First-principles data

According to WC, Sc₃C₂Br [P-3m1] (on the lattice of Sc3C2Cl) has an electron effective mass of 0.28 m_e.
According to r2SCAN meta-GGA, ordered Ba₀.₅Ca₀.₅ZrO₃ [P4/mmm] has an elastic constant C33 of 335.7 GPa, an elastic constant C44 of 60.51 GPa, a Poisson's ratio (Hill average) of 0.278, a longitudinal speed of sound in a polycrystal of 7.300 km/s, a transverse speed of sound in a polycrystal of 4.048 km/s and an elastic Debye temperature of 551.9 K.
According to DFT (PBE), Ba₃SeTe₂ [P3m1] (P3m1 order with 31% unlike pairs) (remark: doubtful: it includes the strain energy of another functional's geometry) has an energy relative to the P-6m2 order with 38% unlike pairs of -6.410 meV/atom.
According to DFT-LDA, hexagonal Laves phase ScFe₂ (-2% biaxial strain in the (10-10) plane) has a magnetic moment of 0.9 μB/atom. As measured, unstrained ScFe2 (P63/mmc) has a net moment of 0.967 μB/atom (at 4.2 K, by magnetometry).